Computed values

crystal & symmetry & case & theory & result & experiment \\
\hline
t-barium tin tetrafluoride & - & two-dimensional (2D) nanosheet, 2 layers thick & r²SCAN+D3(BJ) & calculated energy band gap 3.82 eV & - \\
WMoSe$_{2}$Te$_{2}$ & P3m1 & neutral Se vacancy defect (next to 3 W), 24 atoms per supercell & HSEsol & calculated largest gap near E$_{F}$ 0.788 eV; calculated energy gap between occupied and unoccupied states 0.788 eV & - \\
3C-carborundum & F-43m & - & DFT-PBE & volume per atom 10.5 Å^3/atom & volume 10.35 Å³/atom (diffraction) \\
Li2ClI & R-3m & (11-20) surface, 4.0 Å film & hybrid DFT (HSE06) & CBM depth below vacuum 1.85 eV & - \\